Computed values

According to PBE+D3(BJ), S3Sb4Se3 (Pmn21) (biaxial ε∥ = -0.8%, (010) plane) has a length of lattice vector a of 3.885 angstrom, a b-axis length of 11.57 angstrom, a c-axis lattice parameter of 11.05 angstrom, a volumetric mass density of 5.484 g/cc, an average nearest-neighbor distance of 2.603 angstrom and a shortest Se–neighbor distance in the first coordination shell of 2.642 angstrom.
According to DFT-PBEsol, AlGa3N6Sc2 (P3m1) has a directionally averaged hole effective mass (harmonic mean) of 0.685 m_0.
At the DFT (LDA) level, rocksalt zirconium mononitride (Fm-3m) (biaxial ε∥ = +2%, (001) plane) shows a lowest Γ-point phonon frequency excluding acoustic modes (imaginary reported as negative) of 462.2 cm^-1.
At the RPBE level, SnSiO4 (F-43m) (at 0.5 GPa) shows a calculated electronic band gap of 3.11 eV.
According to EAM (force field), TaZr (Cmmm) has a Hill-averaged shear modulus GH of 52.24 GPa, a Young's modulus E in the Hill approximation of 140.2 GPa, a Hill-averaged Poisson ratio of 0.342, a longitudinal wave velocity of the polycrystalline aggregate of 4.417 km s⁻¹, a speed of sound (shear waves, polycrystal) of 2.164 km s⁻¹ and a θD from elastic constants of 265.4 K.
According to DFT-r2SCAN, Sr3Tc2O8 (R-3m) (on the lattice of Sr3Mn2O8) has an average nearest-neighbor distance of 1.943 angstrom and a mean distance d_avg of the 4 nearest atoms from the Tc site of 1.802 angstrom.
At the bond-order (force field) level, Cd4Se3Te (P3m1) (remark: without LO-TO splitting) shows a highest optical phonon frequency at Γ of 221 cm^-1.
At the GFN1-xTB (tight binding) level, GeN8Si5 (Pm) ((001)-plane biaxial strain: +3%, cell clamped out of plane) shows a calculated smallest valence-to-conduction band gap at the same k-point of 3.437 eV.
At the DFT-r2SCAN level, C2CdCo6Ti (P4/mmm) shows a formation enthalpy of 0.02 eV/atom.
At the PET-MAD-S 1.6 (machine-learned potential) level, AsGa2P (C2) (in the In2PAs lattice) shows a lowest Γ-point phonon frequency excluding acoustic modes (imaginary reported as negative) of 81.14 cm^-1.
According to DFT-PBE, ClGa2P (R-3m) has a volume per atom of 20.7 A^3/atom.
According to DFT (LDA), bcc iron (Im-3m) (biaxial ε∥ = +2%, (001) plane) has a volume per atom of 10.6 A^3/atom. Experiment gives unstrained Fe (Im-3m) a volume of 11.76 Å³/atom (298 K, diffraction).